crystal & symmetry & lab value & functional & result \\
\hline
cubic Ni$_{3}$Sb$_{4}$O$_{6}$F$_{6}$ & No. 217 & - & HSE06 & electronic permittivity 3.46; refractive index 1.86; birefringence 0.000; reflectance below the gap 0.090; electronic polarisability 28.6 Å³ per formula unit \\
HfS2 & Fd-3m & HfS2 (CdI2 type, P-3m1): electronic permittivity 5.3 (in the basal plane, 298 K, infrared reflectance); HfS2 (P-3m1): refractive index 2.49 & r²SCAN & electronic permittivity 7.38; ionic permittivity 27.0; refractive index 2.72; birefringence 0.000; reflectance below the gap 0.213; electronic polarisability 11.3 Å³ per formula unit \\
Sr2BiAlS5 & Cmc21 & - & r²SCAN & electronic permittivity 5.86; ionic permittivity 14.8; refractive index 2.42; birefringence 0.204; reflectance below the gap 0.172; electronic polarisability 32.7 Å³ per formula unit \\
rhombohedral Li$_{4}$RuH$_{6}$ & No. 167 & - & HSE06 & electronic permittivity 4.00; refractive index 2.00; birefringence 0.033; reflectance below the gap 0.111; electronic polarisability 11.2 Å³ per formula unit \\
Na4SnSe4 & P-421c & - & r2SCAN and r2SCAN+rVV10 & electronic permittivity 4.45; ionic permittivity 3.80; refractive index 2.11; birefringence 0.019; reflectance below the gap 0.127; electronic polarisability 30.3 Å³ per formula unit \\
monoclinic SiTeS & No. 14 & - & r2SCAN and r2SCAN+rVV10 & electronic permittivity 5.71; ionic permittivity 1.29; refractive index 2.39; birefringence 0.387; reflectance below the gap 0.168; electronic polarisability 12.7 Å³ per formula unit \\
monoclinic Ba$_{3}$Sr$_{2}$Si$_{2}$N$_{6}$ & No. 15 & - & r²SCAN & electronic permittivity 5.47; ionic permittivity 13.4; refractive index 2.34; birefringence 0.040; reflectance below the gap 0.161; electronic polarisability 33.8 Å³ per formula unit \\
orthorhombic lanthanum aluminium oxide & No. 74 & LaAlO3 (phase not stated): electronic permittivity 4, refractive index 4.98 (at 299792 nm, at 1 THz) & r²SCAN & electronic permittivity 4.40; ionic permittivity 22.5; refractive index 2.10; birefringence 0.017; reflectance below the gap 0.126; electronic polarisability 6.91 Å³ per formula unit \\
Fe2(SO4)3 & R-3 & refractive index 1.775 (powder, at 589 nm) & HSE06 & electronic permittivity 3.07; refractive index 1.75; birefringence 0.004; reflectance below the gap 0.075; electronic polarisability 21.5 Å³ per formula unit \\
hafnium nickel stannide half-Heusler & - & - & r²SCAN & electronic permittivity 18.4; ionic permittivity 5.06; refractive index 4.29; birefringence 0.000; reflectance below the gap 0.387; electronic polarisability 11.4 Å³ per formula unit \\
rhombohedral Y$_{3}$VO$_{6}$ & No. 148 & - & HSE06 & electronic permittivity 3.81; refractive index 1.95; birefringence 0.033; reflectance below the gap 0.104; electronic polarisability 15.7 Å³ per formula unit \\
monoclinic MgCr$_{2}$Ge$_{4}$O$_{12}$ & No. 5 & - & r2SCAN+U and HSE06 & electronic permittivity 3.44; ionic permittivity 5.30; refractive index 1.85; birefringence 0.014; reflectance below the gap 0.090; electronic polarisability 23.9 Å³ per formula unit \\
KCu2H3Se2O10 & C2/m & - & HSE06 & electronic permittivity 2.96; refractive index 1.72; birefringence 0.072; reflectance below the gap 0.070; electronic polarisability 19.3 Å³ per formula unit \\
hexagonal SrAs$_{2}$O$_{6}$ & No. 193 & - & HSE06 & electronic permittivity 3.15; refractive index 1.78; birefringence 0.143; reflectance below the gap 0.078; electronic polarisability 11.2 Å³ per formula unit \\
Tm6UO12 & R-3 & - & HSE06 & electronic permittivity 3.89; refractive index 1.97; birefringence 0.053; reflectance below the gap 0.107; electronic polarisability 29.8 Å³ per formula unit \\
monoclinic MnSb$_{2}$F$_{8}$ & No. 12 & - & HSE06 & electronic permittivity 2.70; refractive index 1.64; birefringence 0.085; reflectance below the gap 0.059; electronic polarisability 13.9 Å³ per formula unit \\
Ag2CdSnSe2S2 & C2 & - & r2SCAN and r2SCAN+rVV10 & electronic permittivity 7.97; ionic permittivity 3.06; refractive index 2.82; birefringence 0.071; reflectance below the gap 0.227; electronic polarisability 34.3 Å³ per formula unit \\
triclinic Sr$_{6}$V$_{9}$O$_{2}$S$_{22}$ & No. 2 & - & HSE06 & electronic permittivity 10.5; refractive index 3.24; birefringence 1.692; reflectance below the gap 0.279; electronic polarisability 146 Å³ per formula unit \\
KAsO2 & Pbcm & - & r²SCAN & electronic permittivity 3.00; ionic permittivity 3.62; refractive index 1.73; birefringence 0.186; reflectance below the gap 0.072; electronic polarisability 6.89 Å³ per formula unit \\
monoclinic C$_{10}$H$_{10}$Br$_{4}$MnN$_{2}$ & No. 15 & - & HSE06 & electronic permittivity 3.49; refractive index 1.87; birefringence 0.246; reflectance below the gap 0.092; electronic polarisability 35.8 Å³ per formula unit \\
hexagonal LiSrP & No. 194 & - & r²SCAN & electronic permittivity 6.96; ionic permittivity 12.7; refractive index 2.64; birefringence 0.237; reflectance below the gap 0.203; electronic polarisability 10.6 Å³ per formula unit \\
monoclinic MnV$_{3}$(PO$_{4}$)$_{4}$ & No. 6 & - & HSE06 & electronic permittivity 4.02; refractive index 2.00; birefringence 0.175; reflectance below the gap 0.112; electronic polarisability 33.2 Å³ per formula unit \\
orthorhombic ScNbCo$_{2}$Sb$_{2}$ & No. 31 & - & r²SCAN & electronic permittivity 17.9; ionic permittivity 9.50; refractive index 4.23; birefringence 0.009; reflectance below the gap 0.381; electronic polarisability 21.7 Å³ per formula unit \\
orthorhombic LiSi$_{2}$N$_{3}$ & No. 36 & - & r²SCAN & electronic permittivity 4.02; ionic permittivity 4.42; refractive index 2.00; birefringence 0.042; reflectance below the gap 0.112; electronic polarisability 6.96 Å³ per formula unit \\
Ba2Ag2TeSeF2 & P4mm & - & HSE06 & electronic permittivity 5.18; refractive index 2.27; birefringence 0.280; reflectance below the gap 0.152; electronic polarisability 26.4 Å³ per formula unit \\
orthorhombic Ba$_{2}$YCr$_{3}$O$_{7}$ & No. 47 & - & HSE06 & electronic permittivity 5.66; refractive index 2.38; birefringence 0.383; reflectance below the gap 0.166; electronic polarisability 25.4 Å³ per formula unit \\
MgAl6O10 & Cm & MgAl6O10 (spinel, Fd-3m): refractive index 1.7266 (at 589 nm, synthetic, MgO.3Al2O3) & r²SCAN & electronic permittivity 2.95; ionic permittivity 5.41; refractive index 1.72; birefringence 0.004; reflectance below the gap 0.070; electronic polarisability 14.9 Å³ per formula unit \\
double perovskite Nd$_{2}$MgIrO$_{6}$ & - & - & r2SCAN and HSE06 & electronic permittivity 4.80; ionic permittivity 11.4; refractive index 2.19; birefringence 0.067; reflectance below the gap 0.139; electronic polarisability 16.2 Å³ per formula unit \\
berlinite (AlPO4) & P3121 & electronic permittivity 2.32 (in the basal plane, optical value quoted from Weber's handbook), refractive index 1.524 (berlinite, mean of ordinary and extraordinary indices, wavelength not clearly stated) & r²SCAN & electronic permittivity 2.32; ionic permittivity 2.17; refractive index 1.52; birefringence 0.009; reflectance below the gap 0.043; electronic polarisability 5.67 Å³ per formula unit \\
tetragonal CsCd$_{4}$As$_{3}$ & No. 123 & - & r2SCAN and r2SCAN+rVV10 & electronic permittivity 10.8; ionic permittivity 11.6; refractive index 3.28; birefringence 0.533; reflectance below the gap 0.284; electronic polarisability 39.9 Å³ per formula unit \\
KGaS2 & C2/c & - & HSE06 & electronic permittivity 3.90; refractive index 1.97; birefringence 0.089; reflectance below the gap 0.107; electronic polarisability 11.7 Å³ per formula unit \\
Ba2IrO5 & Pnma & - & r2SCAN and HSE06 & electronic permittivity 5.23; ionic permittivity 14.2; refractive index 2.29; birefringence 0.110; reflectance below the gap 0.153; electronic polarisability 16.8 Å³ per formula unit \\